CuAs2Se (P3m1), sheet, 2 layers by HSE06+D3(BJ) → calculated band gap 0.00 eV
Al1 Au2 B4 Si1 V8 (#44) by HSE06 → calculated band gap 0.00 eV
Ta6Nb (R-3), (10-11) surface, 8.2 Å film by SCAN+rVV10 → calculated band gap 0.00 eV
Au4 Ga1 Hf1, film, in (100) orientation,, ~7 Å thick ({110} of the parent tetragonal lattice), outermost Au replaced by Pd by LDA → calculated band gap 0.00 eV
K1 S2 Ti1(11-20) slab (#160), slab thickness = 5.3 Å by r2SCAN+D3(BJ) → calculated band gap 0.00 eV
Ag1 Ga1 In1 La1(110) slab (#216), slab thickness = 10.0 Å by HSE06 → calculated band gap 0.00 eV
Ni2Co5CuAl8 (Amm2) by r2SCAN → calculated band gap 0.00 eV
In1 Ru3 Sc2 (#65) by HSE06 → calculated band gap 0.00 eV
D019 Ti3Sn (#194) by PBEsol → calculated band gap 0.00 eV
MgCo5Ga4 (P4/mmm), (110) surface, 8.1 Å film by HSE06 → calculated band gap 0.00 eV
VCo2NiSi5 (P3m1), (11-20) surface, 5.6 Å film by PBEsol → calculated band gap 0.00 eV
Pt2GeSi (Pmc21), (100) surface, 9.1 Å film by r2SCAN → calculated band gap 0.00 eV
Co8 Ni4 Pd3 Pt1 (#156) by r2SCAN → calculated band gap 0.00 eV
Nb3MoAl2C2 (P3m1), (11-20) surface, 4.6 Å film by HSE06 → calculated band gap 0.00 eV
Ba7Sr4Ca, (10-10) film, about 12 Å thick (on the ordered crystal's own axes), with Rb for the outermost Ba by r2SCAN → calculated band gap 0.00 eV
Ba2SrTaO6 (C2/m) by PBEsol → calculated band gap 0.00 eV
Co1 Pt2 Rh1(11-20) slab (#166), slab thickness = 8.1 Å by HSEsol → calculated band gap 0.00 eV
Ag1 Ca1 Ge2(010) slab (#62), slab thickness = 10.8 Å by r2SCAN → calculated band gap 0.00 eV
Ga1 Mg2 Ru1(10-10) slab (#194), slab thickness = 7.5 Å by HSE06 → calculated band gap 0.00 eV
Li1 Se4 Ti1 V1 (#8) by PBEsol → calculated band gap 0.00 eV
As3 In5 P2(100) slab (#5), slab thickness = 19.0 Å by r2SCAN → calculated band gap 1.00 eV [observed: As3 In5 P2 (alloy, F-43m): band gap 0.79 eV (film, 77 K, photoluminescence)]
BaTiF6 (R-3m), (11-20) surface, 3.7 Å film by HSE06 → calculated band gap 7.10 eV
Ag1 Ru5 Y6, film, in (001) orientation,, ~7 Å slab cut parallel to {110} of the cubic parent structure, with Rh occupying the outermost Ru sites by HISS → calculated band gap 0.00 eV
Ca3 In2 Mg2(010) slab (#71), slab thickness = 10.0 Å by HSE06 → calculated band gap 0.00 eV
Mg1 Ni1 O3(001) slab (#62), slab thickness = 4.9 Å by HSE06 → calculated band gap 1.61 eV
As1 Mg3 Pd4 (#12) by rMS-RPBEl → calculated band gap 0.00 eV
Ni2 Ta5 V1 (#115) by HSE12s → calculated band gap 0.00 eV
Se1 Te1 W1 (#59) by HSE06 → calculated band gap 1.31 eV
In3 Pt2(10-10) slab (#164), slab thickness = 7.9 Å by LDA → calculated band gap 0.00 eV
Rb2PdCl3I (Amm2) by sX-LDA → calculated band gap 2.00 eV
Al3 Ce1 Ni1 Si1 (#8) by PBEsol → calculated band gap 0.00 eV
Nb2Pt, (101) film, about 12 Å thick by HSE12s → calculated band gap 0.00 eV